Computed values

Formula  Symmetry  System  Functional  Compression modulus [GPa]  observed
lithium aluminum disulfide (LiAlS2)  Pna2_1, no. 33  -  DFT-PBE  45  -
Rh-Pt-Zn compound RhPt3Zn4  P4/mmm, no. 123  -  DFT-r2SCAN  195  -
Cu-Be compound Cu2Be  P4_122, no. 91  spin-unpolarized  DFT-r2SCAN  147  -
calcium platinum silicide (CaPtSi)  P2_13, no. 198  -  DFT-r2SCAN  92  -
Hf-Co-Cu-Sn compound Hf2CoCuSn2  P3m1, no. 156  -  DFT-r2SCAN  127  -
YCoGa2  Cmcm  -  DFT-r2SCAN  101  -
C20 F5 O2 Sb3  P1, no. 1  -  r2SCAN+rVV10  86  -
Pb2TaMoO6  C2/m  -  r2SCAN+U  175  -
lanthanum ruthenium phosphide (LaRu2P2)  I4/mmm, no. 139  spin-unpolarized  DFT-r2SCAN  126  LaRu2P2 (ThCr2Si2-type tetragonal (uncollapsed), I4/mmm): bulk modulus 105 GPa (single crystal, high-pressure single-crystal x-ray diffraction)
lead zirconium oxide (PbZrO4)  P2/c, no. 13  -  DFT-r2SCAN  150  -
B1 Ge1 Ta2 W4  Pmmm, no. 47  -  DFT-r2SCAN  264  -
alpha-lanthanum metaborate  -  spin-unpolarized  r2SCAN+rVV10  134  -
rubidium niobium vanadium oxide (RbNbV2O8)  Pnma, no. 62  -  r2SCAN+rVV10  36  -
cesium sodium hydride (CsNaH2)  P3_121, no. 152  -  DFT-r2SCAN  12  -
B1 C3 Mo5 W1  Amm2, no. 38  -  DFT-r2SCAN  323  -
L21 Ni2HfGa  -  -  DFT-r2SCAN  176  -